Task: estimate the TASK result for NaTl2GaF6 [P-3m1] (remark: doubtful).
Answer: directionally averaged hole effective mass (harmonic mean) 2.198 m0

Q: What does DFT (PBEsol) give for ZrTiC2 [P-3m1] (remark: without LO-TO splitting)?
A: The highest phonon wavenumber at q = 0 (without LO–TO splitting) is 683 1/cm.

Q: What does MACE-MPA-0 (machine-learned potential) give for cubic antiperovskite Ca$_3$GeO [Pm$\bar{3}$m]?
A: The V/N is 21.9 Å³/atom.
In experiments on it, the volume is 21.14 Å³/atom (diffraction).

Q: What does HSE06 hybrid DFT give for MnCo4Tl2In [Pmmm] (remark: doubtful: the cell isn't fully relaxed)?
A: The total magnetic moment per atom is 1.48 Bohr magnetons per atom.